Simulation summary

When ZnV3O8 (space group C2/m) is calculated with r2SCAN+U, the volume is 12.3 Å^3/atom. When ZnV3O8 (Iba2) is measured, the volume is 12.44 Å³/atom (diffraction).